Calculated properties

HSE06 predicts that Pb3MgSe2Te2 (space group R3m) has a calculated energy gap of 0.87 eV.
N12 gives Ir2MoTi3 (space group Cmmm) a calculated energy gap of 0.00 eV.
PET-OMAD-S (machine-learned potential) predicts that Au2Pt3 (space group P-3m1) (under biaxial strain of +3% in the (11-20) plane) has a strain energy of 27.04 meV atom⁻¹ and an average in-plane stress (tensile positive) of 9.256 GPa.
LDA gives AlB2-type calcium disilicide a V/N of 19.3 Å³/atom. As measured, CaSi2 (P-3m1) has a volume of 22.25 Å³/atom (diffraction).
HSE06 gives Ga5LaPd (space group P4/mmm) a calculated energy gap of 0.00 eV.
vdW-DF3-opt1 predicts that Be3Se4Zn (space group P-43m) (10 GPa) has a V/N of 16.5 Å³/atom.
r2SCAN+D3(BJ) gives MgBe2HgTe4 (space group P-42m) a V/N of 27.7 Å³/atom.
optPBE-vdW predicts that Cu2NbTa2W (space group Cmmm) has a V/N of 16.0 Å³/atom.